Computed values

| crystal | space group | system | functional | remark | result | observed |
|---|---|---|---|---|---|---|
| zinc-blende aluminum antimonide | - | - | r2SCAN0 | - | C$_{33}$ 92.7 GPa; C$_{44}$ 44.5 GPa; C$_{66}$ 44.5 GPa | C44 = 41.55 GPa (sphalerite, 300 K, ultrasonic wave propagation) |
| strontium chromate | P2$_1$/c | at the r2SCAN geometry | an optimally tuned hybrid with spin-orbit coupling | - | computed E$_g$ 5.09 eV | band gap = 2.44 eV (powder, UV-visible diffuse reflectance) |
| zircon-type neodymium vanadate | - | - | r2SCAN+D4 | the highest of several in any direction | longitudinal-optical (LO) phonon frequency at the Brillouin zone center 960 1/cm | - |
| CaCuP$_2$O$_7$ | P2$_1$/c | - | PBEsol | - | high-frequency dielectric constant ε$_∞$ 3.64 | - |
| Os | P63/mmc | - | LAK | - | C$_{33}$ 841 GPa; C$_{44}$ 264 GPa; C$_{66}$ 262 GPa | C33 = 819.9 GPa (single crystal, 300 K), C44 = 259.2 GPa (single crystal, 300 K), C66 = 268 GPa (single crystal) |
| RbAuCl4 | C2/c | - | LDA | - | cell volume per atom 26.0 Å^3/atom | volume = 29.33 Å³/atom (diffraction) |
| cubic thallium iodide | - | - | AM05 | - | cell volume per atom 37.0 Å^3/atom | volume = 36.99 Å³/atom (diffraction) |
| alpha-K$_2$Hg$_3$Sn$_2$S$_8$ | - | geometry: r2SCAN-rVV10 | HISS | - | computed smallest direct band-gap energy E$_g$,dir 3.37 eV | - |
| Gd(NO$_3$)(OH)$_2$ | P2$_1$ | - | B3LYP | - | cell parameter a 6.490 angstrom; cell parameter along the b axis 3.771 angstrom; cell parameter along the c axis 7.896 angstrom; lattice parameter β 95.87 deg | - |
| BaMgF4 | Cmc21 | - | PBEsol | - | high-frequency dielectric constant ε$_∞$ 2.34 | - |
| barium copper sulfur fluoride | P4/nmm | - | MS2 | - | cell volume per atom 18.8 Å^3/atom | - |
| α-MoSi2 | I4/mmm | on the r2SCAN structure | RPA | - | energy required to separate the solid into free neutral atoms 5.53 eV/atom | - |